vdW-DF run on tetragonal TiBaO3 [P4mm, no. 99], neutral oxygen self-interstitial, relative to the pure elements, supercell of 30 atoms (remark: doubtful: it includes the strain energy of another functional's geometry) finished: energy of formation = 2.32 eV
PBE run on Al4P3As [R3m], (11-20) surface, 7.9 Å film finished: E_vac − E_CBM = 4.31 eV
LDA run on half-Heusler SnCuMg, cadmium substitutional on magnesium, 1-in-8 replacement finished: electronic density of states near the Fermi level (within about 0.4 eV) = 0.317 states/eV per atom
AM05 run on tantalum titanium boride TaTiB2 [R-3m, no. 166], (10-10) facet, 4.7 Å slab finished: vacuum work function = 3.43 eV
PBEsol run on TiW intermetallic [Cmmm, no. 65], (100) facet, 7.8 Å slab finished: electronic density of states near the Fermi level (within about 0.2 eV) = 1.281 states/eV per atom
vdW-DF-cx run on moncheite (PtTe2), neutral tellurium-on-platinum antisite defect, periodic cell with 27 atoms finished: electronic density of states near the Fermi level (within about 0.4 eV) = 0.433 states/eV per atom
PBE run on VCoCuAl [P4mm], (110) surface, 7.8 Å film finished: vacuum work function = 4.59 eV
AM05 run on gallium phosphide GaP, (10-10) film, roughly 10 angstroms thick finished: theoretical E_g^dir = 1.517 eV
LDA run on Al3GaN4 [Pm-3m], Mg substituting for Ga, 1 in 4 (remark: doubtful: it includes the strain energy of another functional's geometry) finished: substitution energy E_sub = -0.24 eV
HSE06@PBE run on wurtzite ZnS, (11-20) facet, 7.6 Å slab finished: ionization potential = 7.03 eV [measured: ZnS (phase not stated): ionisation energy 7.5 eV (photothreshold)]
LDA run on scandium nitride ScN, (001) film, roughly 11 Å in thickness, outermost Sc sites occupied by In (remark: doubtful: the gap is so narrow that the bands may be crossed or inverted) finished: theoretical band gap = 0.08 eV
PBE run on GeSi3O8 [C2, no. 5], neutral vacant silicon site (site 2 of 2), periodic cell with 24 atoms finished: M_tot per cell = 3.998 Bohr magnetons, maximum local spin moment = 0.788 Bohr magnetons
PBE run on BiAu2Pb6Ag6Sb [Amm2, no. 38] (remark: doubtful: it includes the strain energy of another functional's geometry) finished: mixing enthalpy with respect to Pmm2 Ag3Pb3AuSb and Pmm2 Ag3Pb3AuBi = 1.584 meV/atom
PBEsol run on AlIn2P2Sb [P-3m1, no. 164], neutral vacant aluminum site, relative to the pure elements, supercell of 24 atoms finished: energy of formation = 2.15 eV
HSE06@PBE run on SnP2O6 [R3, no. 146], silicon substitutional on phosphorus (site 1 of 2), 25% Si-doped finished: theoretical energy gap between occupied and unoccupied states = 1.533 eV, M_tot per cell = 0.999 Bohr magnetons, maximum local spin moment = 0.147 Bohr magnetons
SevenNet-l3i5+D3(BJ) (machine-learned potential) run on M'-type TaYO4 finished: cell volume per atom = 12.4 A^3/atom [measured: volume 12.21 Å³/atom (diffraction)]